[PBE] Y2Sc2AlIn3N8 in P2, no. 3, -1.5% uniaxial strain along [001]: longest Sc–neighbour distance in the first coordination sphere = 2.358 Å, ⟨ε_⊥⟩ = 0.372 %
[HSE06] ScInGa2O6 in P-3m1, no. 164, +2% biaxial strain in the (0001) plane, other dimensions held: theoretical smallest valence-to-conduction band gap at the same k-point = 3.664 eV
[PBE+U] Co3Nb4O13 in R3m, no. 160: lattice constant a = 7.425 Å, length of lattice vector c = 19.19 Å
[PBE] PbGeSSe in R3m, on the lattice of PbSnSSe (remark: without LO-TO splitting): maximum zone-center phonon frequency (no LO-TO splitting) = 188 cm-1
[LDA] ZnAg3 in Cmmm, no. 65: bulk modulus = 134 GPa
[rigid-ion Morse (force field)] rhombohedral BTO (remark: doubtful): volume = 13 A^3/atom; vs expt.: volume = 12.84 Å³/atom (diffraction)
[LDA] tin (Sn) in Pm-3m, no. 221 (remark: doubtful): average Fermi velocity = 13.02 10⁵ m/s
[MACE-MPA-0 (machine-learned potential)] ZnSnO3 in R32, +2% biaxial strain in the (0001) plane: strain energy = 8.675 meV/atom, average in-plane stress (tensile positive) = 5.763 GPa
[GW (G0W0 from PBE)] CdI2-type hafnium disulphide, +0.75% shear strain between [1-100] and [0001]: theoretical smallest valence-to-conduction band gap at the same k-point = 2.803 eV
[EAM (force field)] Fe2Co2Pt3 in I4mm, no. 107 (remark: doubtful: it relaxed to a cell whose proportions differ from the given one's by over 8%): minimum optical phonon frequency ω_min at the Γ point (imaginary modes negative) = 68.91 cm-1
[TASK] ordered SnS0.5Se0.5 in Amm2, no. 38, -3% biaxial strain in the (001) plane (remark: doubtful: the gap is so narrow that the bands may be crossed or inverted): theoretical smallest valence-to-conduction band gap at the same k-point = 1.069 eV
[BLYP] Cu2InGaO4 in Pnnm: volume = 14 A^3/atom
[r2SCAN] Ni3Au3Sn2 in Pm, +1% biaxial strain in the (001) plane: theoretical band gap = 0.0 eV
[PBE+D3(BJ)] ordered W0.5Mo0.5Se2 in Pmma, no. 51, +1% biaxial strain in the (001) plane, other dimensions held (remark: without LO-TO splitting): maximum zone-center phonon frequency (no LO-TO splitting) = 336 cm-1
[PBEsol] colquiriite-type LiCaCrF6, +2.25% shear strain between [1-100] and [0001]: theoretical band gap = 2.3 eV
[r2SCAN] arsenic (As) in Pm-3m, no. 221: bulk modulus = 90 GPa; vs expt.: As (R-3m): bulk modulus = 63.1 GPa (298 K)